Simulation summary

spinel CdAl2S4 (Fd-3m); WC; energy of formation: -1.02 eV/atom
NaSb (P6_3/mmc, no. 194), started as NiAs type; DFT-PBE; energy of formation: 0.16 eV/atom; vs expt.: NaSb (P21/c): formation enthalpy -0.343 eV per atom (at 298 K)
Ru2Zr2AsP (P-6, no. 174); r2SCAN+rVV10 (remark: doubtful: it includes the strain energy of another functional's geometry); energy of formation: -1.07 eV/atom
InGaAlAs3 (P3m1); PET-OMat-S (machine-learned potential); energy of formation: -0.32 eV/atom
K2PbWF12 (Cmmm); PET-MAD-S 1.6 (machine-learned potential); energy of formation: -2.71 eV/atom
NbCrZrN3 (Imm2, no. 44); DFT-PBEsol; energy of formation: -1.21 eV/atom
Sn2Ge5Si5 (Pm, no. 6); r2SCAN+rVV10 (remark: doubtful: it includes the strain energy of another functional's geometry); energy of formation: 0.10 eV/atom
Sc2LaBO6 (R32, no. 155); SevenNet-l3i5 (machine-learned potential); energy of formation: -2.99 eV/atom
ReMoTe4 (P-6m2, no. 187); DFT (LDA) (remark: doubtful: it includes the strain energy of another functional's geometry); energy of formation: -0.04 eV/atom
GaW4Te8 (F-43m, no. 216); DFT-PBE; energy of formation: -0.05 eV/atom
Ta2LiRbO6 (R3m, no. 160); DFT (LDA) (remark: doubtful: it includes the strain energy of another functional's geometry); energy of formation: -2.91 eV/atom
NaLiTi4O8 (F-43m); DFT-PBE; energy of formation: -2.81 eV/atom
CoRh (R-3m, no. 166); DFT (r2SCAN) (remark: doubtful: it includes the strain energy of another functional's geometry); energy of formation: 0.04 eV/atom
Al2B4N5P (P-3m1, no. 164); PET-OMAD-S (machine-learned potential) (remark: doubtful: it includes the strain energy of another functional's geometry); energy of formation: -0.32 eV/atom
NiPt3GeSi3 (Pm, no. 6); SevenNet-l3i5 (machine-learned potential); energy of formation: -0.59 eV/atom
ZrHfSr2O6 (P4/mmm, no. 123); DFT-PBE; energy of formation: -3.32 eV/atom